Simulation summary

1. hexagonal CrCo7 (P-6m2): PBEsol (remark: doubtful) elastic constant C44 121.4 GPa, Poisson's ratio (Hill average) 0.261, longitudinal speed of sound in a polycrystal 6.669 km/s, transverse speed of sound in a polycrystal 3.793 km/s, elastic Debye temperature 576.6 K
2. cubic HfPdAgAl (F-43m): r2SCAN elastic constant C44 56.99 GPa, Poisson's ratio (Hill average) 0.409
3. tetragonal In2Cu2BiSb (P-4m2): LDA elastic constant C44 4.21 GPa, Poisson's ratio (Hill average) 0.442
4. 2H-LiTaSe2: SevenNet-0 (machine-learned potential) elastic constant C44 16.82 GPa, Poisson's ratio (Hill average) 0.328, longitudinal speed of sound in a polycrystal 3.477 km/s, transverse speed of sound in a polycrystal 1.759 km/s, elastic Debye temperature 222.1 K
5. tetragonal MgNi5Al2 (I4/mmm): PET-OMat-S (machine-learned potential) elastic constant C44 109.2 GPa, Poisson's ratio (Hill average) 0.340, longitudinal speed of sound in a polycrystal 5.778 km/s, transverse speed of sound in a polycrystal 2.847 km/s, elastic Debye temperature 415.3 K
6. Pb3Si3N8 (P-6): PET-OMAD-S (machine-learned potential) elastic constant C44 47.83 GPa, Poisson's ratio (Hill average) 0.262, longitudinal speed of sound in a polycrystal 5.276 km/s, transverse speed of sound in a polycrystal 2.996 km/s, elastic Debye temperature 415.1 K
7. rhombohedral ZnIn4P4Te (R3m): SevenNet-0 (machine-learned potential) elastic constant C44 21.10 GPa, Poisson's ratio (Hill average) 0.297, longitudinal speed of sound in a polycrystal 4.255 km/s, transverse speed of sound in a polycrystal 2.284 km/s, elastic Debye temperature 253.0 K
8. Zr4C2SO (R-3m): SevenNet-l3i5 (machine-learned potential) elastic constant C44 72.11 GPa, Poisson's ratio (Hill average) 0.331, longitudinal speed of sound in a polycrystal 6.837 km/s, transverse speed of sound in a polycrystal 3.438 km/s, elastic Debye temperature 472.5 K
9. Ti4SnC2Se (P-6m2): PET-OMAD-S (machine-learned potential) elastic constant C44 110.0 GPa, Poisson's ratio (Hill average) 0.222, longitudinal speed of sound in a polycrystal 6.703 km/s, transverse speed of sound in a polycrystal 4.006 km/s, elastic Debye temperature 550.3 K
10. B20 MnSi: r2SCAN elastic constant C44 94.41 GPa, largest spin moment on one atom 2.272 μB, Poisson's ratio (Hill average) 0.261, longitudinal speed of sound in a polycrystal 7.486 km/s, transverse speed of sound in a polycrystal 4.256 km/s, elastic Debye temperature 618.1 K; vs observed: C44 = 126.4 GPa (cubic B20, single crystal, 34 K, resonant ultrasound spectroscopy), ordered moment = 0.4 μB (B20, for Mn, approximate, helical ordered state), Debye temperature = 660 K (single crystal, from elastic constants, from measured low-temperature elastic constants)
11. rhombohedral Ga2Al2N3Sb (R3m): PET-MAD-S 1.6 (machine-learned potential) (remark: doubtful: the cell is unstable against strain in DFT) elastic constant C44 3.42 GPa, Poisson's ratio (Hill average) 0.365
12. ZrIrAs (P4/nmm): PET-OMat-S (machine-learned potential) elastic constant C44 36.23 GPa, Poisson's ratio (Hill average) 0.391
13. Ni5SnP (P4/mmm): SevenNet-l3i5 (machine-learned potential) elastic constant C44 60.45 GPa, Poisson's ratio (Hill average) 0.356, longitudinal speed of sound in a polycrystal 5.511 km/s, transverse speed of sound in a polycrystal 2.605 km/s, elastic Debye temperature 376.3 K
14. tetragonal TiRu2Ni (P4/mmm): MACE-MPA-0 (machine-learned potential) elastic constant C44 126.6 GPa, Poisson's ratio (Hill average) 0.334, longitudinal speed of sound in a polycrystal 5.578 km/s, transverse speed of sound in a polycrystal 2.788 km/s, elastic Debye temperature 392.0 K
15. tetragonal Sc2NbSb (P4/mmm): PET-OMat-S (machine-learned potential) elastic constant C44 51.86 GPa, Poisson's ratio (Hill average) 0.302
16. tetragonal Pt4AuCu5 (P4/mmm): EAM (force field) elastic constant C44 75.19 GPa, Poisson's ratio (Hill average) 0.372, longitudinal speed of sound in a polycrystal 3.853 km/s, transverse speed of sound in a polycrystal 1.739 km/s, elastic Debye temperature 247.6 K
17. tetragonal Sc4PtAuAg6 (I4mm): PET-OMat-S (machine-learned potential) elastic constant C44 47.82 GPa, Poisson's ratio (Hill average) 0.327, longitudinal speed of sound in a polycrystal 4.007 km/s, transverse speed of sound in a polycrystal 2.030 km/s, elastic Debye temperature 255.1 K
18. rhombohedral Pb5STe4 (R-3m): GFN1-xTB (tight binding) elastic constant C44 115.8 GPa, Poisson's ratio (Hill average) 0.288, longitudinal speed of sound in a polycrystal 4.253 km/s, transverse speed of sound in a polycrystal 2.319 km/s, elastic Debye temperature 252.0 K
19. tetragonal MnFe4Al3 (P4/mmm): r2SCAN (remark: doubtful: it relaxed to a cell whose proportions differ from the given one's by over 8%) elastic constant C44 51.40 GPa, largest spin moment on one atom 3.121 μB, orbital moment of the most magnetic element 0.012 μB
20. rhombohedral SrZnC2O6 (R-3): MACE-MPA-0 (machine-learned potential) elastic constant C44 26.13 GPa, Poisson's ratio (Hill average) 0.345, longitudinal speed of sound in a polycrystal 5.681 km/s, transverse speed of sound in a polycrystal 2.761 km/s, elastic Debye temperature 402.3 K
21. tetragonal LiAgBa2Te2F2 (P-4m2), cell parameters taken from LiAgPb2Te2F2: PET-MAD-S 1.6 (machine-learned potential) elastic constant C44 36.43 GPa, Poisson's ratio (Hill average) 0.309, longitudinal speed of sound in a polycrystal 4.030 km/s, transverse speed of sound in a polycrystal 2.119 km/s, elastic Debye temperature 250.0 K
22. trigonal Ag5Al3 (P3m1): EAM (force field) elastic constant C44 20.40 GPa, Poisson's ratio (Hill average) 0.367, longitudinal speed of sound in a polycrystal 4.207 km/s, transverse speed of sound in a polycrystal 1.927 km/s, elastic Debye temperature 251.9 K
23. VFe2 (Fd-3m): PBEsol (remark: doubtful) elastic constant C44 137.9 GPa, largest spin moment on one atom 0.916 μB, Poisson's ratio (Hill average) 0.267, longitudinal speed of sound in a polycrystal 6.954 km/s, transverse speed of sound in a polycrystal 3.921 km/s, elastic Debye temperature 580.1 K
24. tetragonal Mn2NiGe (P4/mmm): PET-OMat-S (machine-learned potential) elastic constant C44 94.73 GPa, Poisson's ratio (Hill average) 0.270, longitudinal speed of sound in a polycrystal 5.040 km/s, transverse speed of sound in a polycrystal 2.828 km/s, elastic Debye temperature 406.4 K